First-principles data

Formula & Symmetry & Case & Theory & Remark & Result & measured \\
\hline
Ba$_4$SbTe$_2$Br & I4/mmm, No. 139 & - & OFR2 & - & volume per atom 41 Å³/atom & - \\
LaPd4Sn2 & I4/mcm & - & DFT-HSE06 & - & density of states within about 0.4 eV of the Fermi energy 0.399 states/eV per atom & - \\
AuNi$_2$Zr$_2$ & P4/mbm, No. 127 & (100) surface, 10.4 Å thin film & PET-OMat-S (machine-learned potential) & - & γ$_{surf}$ 1.8 J m-2 & - \\
ScYN$_2$ & Pmmm, No. 47 & - & DFT-HSE06 & - & calculated largest spacing between adjacent energy levels near the Fermi level 0.999 eV; calculated energy gap between occupied and unoccupied states 0.999 eV & - \\
Al$_8$Sc$_3$La & Cm, No. 8 & Hf dopant on a Sc site (Hf$_{Sc}$) (next to 12 Al, 3 La and 1 Sc), 1/9 substitution & DFT-r2SCAN & - & density of states within about 0.4 eV of the Fermi energy 0.514 states/eV per atom & - \\
MnSr$_3$N$_3$ & Cmcm, No. 63 & neutral Sr vacancy (V$_{Sr}$) (site 2 of 2), 28-atom cell, chemical potentials of the pure elements & DFT-HSE06 & doubtful: it includes the strain energy of another functional's geometry & energy of formation 3.1 eV & - \\
InSc$_2$Mg & Cmcm, No. 63 & Cd dopant on an In site (Cd$_{In}$), 1/12 substitution & PET-MAD-S 1.6 (machine-learned potential) & - & energy of substitution 0.6 eV & - \\
PbNiNa$_2$O$_4$ & P2/m, No. 10 & neutral H at an interstitial site (H$_{i}$), 32-atom cell, chemical potentials of the pure elements & DFT-r2SCAN & - & energy of formation 0.5 eV & - \\
Ni2AsSe2 & P63/mmc & - & r2SCAN+D3(BJ) & - & volume per atom 16 Å³/atom & - \\
InCa$_4$Sb & P4/mmm, No. 123 & Cd dopant on a Sb site (Cd$_{Sb}$), 1/4 substitution & PET-MAD-S 1.6 (machine-learned potential) & - & energy of substitution 3.2 eV & - \\
ZnCoY$_2$ & Fm$\bar{3}$m, No. 225 & - & DFT-PBEsol & - & density of states within about 0.4 eV of the Fermi energy 0.729 states/eV per atom & - \\
Co$_3$Ru$_3$Mo$_2$ & P$\bar{6}$m2, No. 187 & Cr dopant on a Mo site (Cr$_{Mo}$) (site 2 of 2), 1/6 substitution & DFT-HSE06 & - & density of states within about 0.4 eV of the Fermi energy 0.470 states/eV per atom & - \\
MgFeCr4O8 & Imm2 & neutral O vacancy (site 2 of 4), 28-atom cell, from the pure elements & DFT-HSE06 & doubtful: it includes the strain energy of another functional's geometry & energy of formation 5.1 eV & - \\
LaRuZn & P-62m & (10-10) surface, 12.0 Å film & DFT-r2SCAN & - & calculated bandgap energy 0.0 eV & - \\
scheelite-type ScVO4 & I41/a & Li substituting for V, 1 in 10 & DFT-r2SCAN & - & calculated largest spacing between adjacent energy levels near the Fermi level 1.485 eV; calculated energy gap between occupied and unoccupied states 1.485 eV & undoped ScVO4 (I41/amd): optical gap = 3.49 eV (77 K, lowest band of the luminescence excitation spectrum) \\
CaMgMo2O8 & P422 & - & WC & - & electron effective mass m* 1.86 m_0 & - \\
NiVSi & P3m1, No. 156 & Ge dopant on a Si site (Ge$_{Si}$) (next to 4 Ni), 1/12 substitution & PBEsol+DMFT & - & maximum dynamically screened moment of a d shell in the paramagnetic state 0.727 μ_B; max. d-shell μ$_{inst}$ 2.046 μ_B & - \\
IrSc$_6$O$_{12}$ & R$\bar{3}$, No. 148 & - & TM & - & largest on-site spin moment 1.598 μ_B & - \\
MnP-type palladium monosilicide & - & As dopant on a Si site (As$_{Si}$), 1/16 substitution & DFT-HSE06 & - & density of states within about 0.4 eV of the Fermi energy 0.236 states/eV per atom & - \\
Co$_4$Fe$_3$ & R$\bar{3}$m, No. 166 & - & PBEsol+DMFT & - & maximum dynamically screened moment of a d shell in the paramagnetic state 2.254 μ_B; max. d-shell μ$_{inst}$ 2.578 μ_B & - \\
B2 iron monosilicide & - & - & rMS-RPBEl & - & density of states within about 0.4 eV of the Fermi energy 0.454 states/eV per atom & - \\
Zn$_3$S$_2$Te & Imm2, No. 44 & - & MS1 & doubtful & harmonic average of the effective mass of holes over crystal directions 0.502 m_0 & - \\
ordered Sc$_{0.75}$In$_{0.125}$Ga$_{0.125}$N & C2, No. 5 & - & DFT-PBEsol & - & harmonic average of the effective mass of holes over crystal directions 0.524 m_0; energy of mixing ΔE$_{mix}$ (reference states: Sc$_3$InN$_4$ and Sc$_3$GaN$_4$, both in space group C2/c) 7.091 meV atom⁻¹ & - \\
Pd9Al2Bi & P4/mmm & Sn-for-Bi substitution (Sn_Bi), 1/4 substitution & rev-vdW-DF2 & - & density of states within about 0.4 eV of the Fermi energy 0.543 states/eV per atom & - \\